Computed values

Formula & Symmetry & System & observed & Theory & Remark & Result \\
\hline
Al$_{3}$YIn$_{4}$N$_{8}$ & Cm & - & - & GGA-PBE & doubtful & directionally averaged hole effective mass (harmonic mean) 0.492 mₑ \\
CdMnTe2 & P3m1 & - & - & GGA-PBE & not the ground state & directionally averaged hole effective mass (harmonic mean) 0.186 mₑ; highest spin moment of any atom 4.200 Bohr magnetons \\
ordered Mg$_{0.6}$Zn$_{0.4}$O & R-3m & - & - & r²SCAN+D3(BJ) & - & directionally averaged hole effective mass (harmonic mean) 1.129 mₑ \\
ZrHf$_{2}$O$_{6}$ & I4/mmm & at 4 GPa & - & r²SCAN & doubtful & directionally averaged hole effective mass (harmonic mean) 0.708 mₑ \\
Hf$_{3}$Si$_{3}$N$_{8}$ & Pm & - & - & PW91 & doubtful & directionally averaged hole effective mass (harmonic mean) 1.793 mₑ \\
Bi$_{2}$O$_{2}$Se & I4/mmm & - & hole mass = 2.41 m_e (single crystal, longitudinal, ARPES) & GGA-PBEsol & - & directionally averaged hole effective mass (harmonic mean) 0.481 mₑ \\
Ga$_{3}$InSe$_{3}$S & P3m1 & +1% biaxial strain in the (0001) plane & - & optB88-vdW & - & directionally averaged hole effective mass (harmonic mean) 0.179 mₑ \\
ordered Ge$_{0.75}$Si$_{0.25}$O$_{2}$ & R-3 & - & - & mBJ & - & directionally averaged hole effective mass (harmonic mean) 1.545 mₑ \\